Computed values

crystal & symmetry & case & experimental value & functional & remark & result \\
\hline
InScN$_{2}$ & P3m1, no. 156 & keeping the InGaN$_{2}$ lattice & - & WC & - & theoretical energy gap 1.67 eV \\
theta-TaN & - & (0001) biaxial strain, ε = -1.5% & - & SevenNet-0 (machine-learned potential) & without LO-TO splitting & highest optical phonon frequency at Γ 539 1/cm \\
CuAu-ordered GaAlAs$_{2}$ & P$\bar{4}$m2, no. 115 & - & - & DFT-PBEsol & without LO-TO splitting & highest optical phonon frequency at Γ 367 1/cm \\
TiTaO$_{4}$ & I$\bar{4}$m2, no. 119 & under uniaxial strain of -1.5% in the [100] direction & - & DFT-PBE & - & magnetic moment per atom 0.13 μB/atom \\
HfWMo2N4 & C2/m & +3% biaxial strain in the (001) plane, other dimensions held & - & DFT-r2SCAN & - & density of states within about 0.2 eV of the Fermi energy 0.349 states/eV per atom; elastic strain energy 46.40 meV per atom; mean in-plane stress σ$_{∥}$ (positive = tensile) 22.23 GPa \\
CuAl$_{5}$ & P$\bar{3}$m1, no. 164 & under uniaxial strain of -3% in the [0001] direction & - & MACE-MPA-0 (machine-learned potential) & without LO-TO splitting & highest optical phonon frequency at Γ 288 1/cm \\
PbTi$_{2}$ZrS$_{6}$ & P4/mmm, no. 123 & - & - & DFT-PBE & - & formation energy -0.82 eV per atom \\
Bi$_{3}$SbTe$_{6}$ & - & two-dimensional crystal, strained +1.2% along both in-plane axes & - & DFT-HSE06 & - & ionization energy 5.60 eV \\
La2FeAlO6 & P4/mmm & - & - & DFT-PBE & - & unit-cell parameter a 3.825 Å; c lattice constant 7.719 Å; density 6.715 g/cm³; mean nearest-neighbour (NN) spacing 2.066 Å; shortest La–X distance (X in the first shell) 2.705 Å; first-shell La bond distance (max.) 2.719 Å \\
PbSnSTe & P4/mmm, no. 123 & under 1 GPa pressure & - & PET-OMat-S (machine-learned potential) & - & cell volume per atom 30.0 Å³/atom \\
Al2PAs & R3m & - & - & DFT-r2SCAN & - & formation energy -0.68 eV per atom \\
MgBi & P$\bar{6}$m2, no. 187 & (0001) biaxial strain, ε = -1% & - & DFT-r2SCAN & doubtful: it relaxed to a cell whose proportions differ from the given one's by over 8% & cell volume per atom 27.5 Å³/atom \\
WO$_{3}$ & P$\bar{4}$2$_{1}$m, no. 113 & - & WO3 (P21/c): volume = 13.24 Å³/atom (diffraction) & WC & - & cell volume per atom 14.0 Å³/atom \\
VMoSe4 & P-6m2 & on the lattice of NbMoSe4 & - & DFT (LDA) & - & density of states within about 0.2 eV of the Fermi energy 0.378 states/eV per atom; spin polarization near the Fermi level -29.27 %; largest local magnetic moment (spin contribution) 0.687 Bohr magnetons \\
YbGePCl & R3m & - & - & rev-vdW-DF2 & - & cell volume per atom 23.9 Å³/atom \\
CaCu5-type LaNi$_{5}$ & - & (0001) in-plane biaxial strain of +1%, no out-of-plane cell relaxation & - & DFT (LDA) & - & magnetic moment per atom 0.21 μB/atom \\
hexagonal InGaO$_{3}$ & - & - & - & DFT-PBE & - & hole eff. mass (directional harmonic avg.) 1.622 m0 \\
SnP & P$\bar{3}$m1, no. 164 & - & - & PBE+D3 & doubtful: it includes the strain energy of another functional's geometry & formation energy -0.02 eV per atom \\
beta-tin Si & I4$_{1}$/amd, no. 141 & - & Si (Fd-3m): volume = 20.02 Å³/atom (diffraction) & PET-OMat-S (machine-learned potential) & - & cell volume per atom 15.3 Å³/atom \\
BiSb3Se6 & R3m & - & - & PET-OMAD-S+D3(BJ) (machine-learned potential) & - & min. optical phonon freq. at Γ (imag. as negative) 27.69 1/cm \\
Cd$_{4}$Se$_{3}$Te & Cm, no. 8 & applied [010]–[100] shear of +1.12% & - & DFT-r2SCAN & - & hole eff. mass (directional harmonic avg.) 0.228 m0; elastic strain energy 0.131 meV per atom; τ$_{shear}$ 0.122 GPa \\
HgZnSSe & R3m & +2% uniaxial strain along [0001] & - & DFT-PBEsol & - & elastic strain energy 2.334 meV per atom; uniaxial stress σ (positive in tension) 1.656 GPa \\
CdSnGe$_{2}$O$_{7}$ & C2, no. 5 & (001) biaxial strain, ε = -1.6% & - & DFT-r2SCAN & - & theoretical energy gap 2.62 eV \\
InGaTe$_{2}$ & P4/ncc, no. 130 & - & - & rev-vdW-DF2 & - & density of states within about 0.4 eV of the Fermi energy 0.123 states/eV per atom; E − E(P3m1) -2.99 meV per atom \\